First-principles data

We ran PBEsol on Nb2Ta2CN (P3m1) ((0001) biaxial strain, ε = -2%) and found that its volume per atom is 13.2 Å³ per atom.

When Ni2LiP2 (I4/mmm) ((001) biaxial strain, ε = +3%) is calculated with HSE06, the mean density of states in a window of roughly ±0.2 eV centred on EF is 0.353 states/eV per atom, the strain energy per atom is 13.43 meV per atom and the average of the two in-plane principal stresses (tension taken as positive) is 5.411 GPa.

When MgMoTeO6 (P312) is calculated with mBEEF, the theoretical min. direct gap is 1.445 eV.

When VW4HfN6 (P3m1) is calculated with PBEsol (remark: not the ground state; doubtful), the mean density of states in a window of roughly ±0.4 eV centred on EF is 0.599 states/eV per atom.

We ran LDA on GaIrTiSc (P4mm) and found that its E_form is -0.75 eV/atom.

When PdNbTiZr (Cmm2) is calculated with r²SCAN, the length of lattice vector a is 4.641 angstrom, the b is 4.642 angstrom, the lattice constant c is 6.639 angstrom, the density is 7.859 g/cm^3, the avg. NN distance rNN is 2.819 angstrom and the mean separation ⟨d⟩ between zirconium and its 14 closest neighbors is 3.073 angstrom.

We ran HSE06 on Al2SrTe4 (P4/nbm) ((110) biaxial strain, ε = -2%) and found that its theoretical electronic band gap is 2.02 eV.

We ran PBEsol on Cr3VZr4Ge4 (C2/m) (remark: doubtful) and found that its volume per atom is 16.1 Å³ per atom.

We ran SevenNet-0+D3(BJ) (machine-learned potential) on Hg2Cd4Se2Te3S (C2) and found that its volume per atom is 31.2 Å³ per atom.

When CuZn2CoMg2 (C2/m) is calculated with PET-OMat-S (machine-learned potential) (remark: without LO-TO splitting), the highest phonon wavenumber at q = 0 (without LO–TO splitting) is 303 cm⁻¹.

We ran HSE06 on La2CCl (R-3m) and found that its E_form is -1.17 eV/atom.

When CsTiO6I (P312) (-2% biaxial strain in the (0001) plane) is calculated with WC, the theoretical min. direct gap is 2.229 eV.

We ran r²SCAN on SnRu2Mn (Fm-3m) (remark: not the ground state) and found that its net magnetic moment μ is 0.80 μ_B/atom.

We ran PET-OMat-S (machine-learned potential) on Ni2PdCo (R3m) ((0001) biaxial strain, ε = +2.4%) and found that its volume per atom is 12.5 Å³ per atom.

We ran HSE06 on Gd2Si2O7 (C2/m) and found that its volume per atom is 13.5 Å³ per atom. As measured, Gd2Si2O7 (P-1) has a volume of 12.29 Å³/atom (diffraction).

We ran PBEsol on NbCa3N3 (Cmcm) and found that its E_form is -1.13 eV/atom.

When MgCa3BaTe5 (Cm) is calculated with r²SCAN, the theoretical min. direct gap is 2.473 eV.

We ran PBEsol on Zn4CdSe4Te (Cm) (remark: doubtful) and found that its static dielectric constant is 11.0.

When CuZrSi2 (P4/nmm) (lattice parameters set to ZrCuGe2 values) is calculated with r²SCAN (remark: without LO-TO splitting), the highest phonon wavenumber at q = 0 (without LO–TO splitting) is 323 cm⁻¹.

We ran HSE06+D3(BJ) on Al2RaBr6 (R3) (remark: without LO-TO splitting) and found that its highest phonon wavenumber at q = 0 (without LO–TO splitting) is 463 cm⁻¹.

We ran r²SCAN on Ga5N4As (Imm2) (lattice parameters set to Al5N4As values) and found that its mean density of states in a window of roughly ±0.2 eV centred on EF is 0.081 states/eV per atom.

We ran r²SCAN on Rh2ZnIn (P4/mmm) (remark: without LO-TO splitting) and found that its highest phonon wavenumber at q = 0 (without LO–TO splitting) is 209 cm⁻¹.

We ran r2SCAN+SOC on Ga2NSb (Cm) and found that its mean density of states in a window of roughly ±0.2 eV centred on EF is 0.177 states/eV per atom.

We ran PBEsol on CdNbCu4 (F-43m) and found that its bulk elastic modulus is 161 GPa.

We ran r²SCAN on La2AgCu (Amm2) and found that its density is 6.918 g/cm^3, its avg. NN distance rNN is 2.960 angstrom, its length of lattice vector a is 4.779 angstrom, its b is 4.088 angstrom, its lattice constant c is 11.04 angstrom and its Ag-site bond length averaged over the 9 nearest neighbours is 3.114 angstrom.

We ran HSE06 on Cu3CsS2 (C2/m) (lattice parameters set to TlCu3S2 values) and found that its min. optical phonon freq. at Γ (imag. as negative) is 26.06 cm⁻¹.

When HfSSe (P3m1) ((0001) biaxial strain, ε = -2.4%) is calculated with PBE0-1/3, the theoretical electronic band gap is 1.69 eV.

When RuNbTa (Fmm2) is calculated with HISS, the theoretical electronic band gap is 0.00 eV.

When SiC (I2_12_12_1) (at 15 GPa) is calculated with r²SCAN, the min. optical phonon freq. at Γ (imag. as negative) is 239.9 cm⁻¹.

When LaN (P6_3/mmc) is calculated with PBEsol (remark: without LO-TO splitting), the highest phonon wavenumber at q = 0 (without LO–TO splitting) is 316 cm⁻¹.

We ran N12 on Ge2HfO4 (P4_2/mbc) and found that its effective mass of electrons is 0.67 m0.

We ran PBEsol0 on Ba4N2FI (R-3m) (remark: without LO-TO splitting) and found that its highest phonon wavenumber at q = 0 (without LO–TO splitting) is 432 cm⁻¹.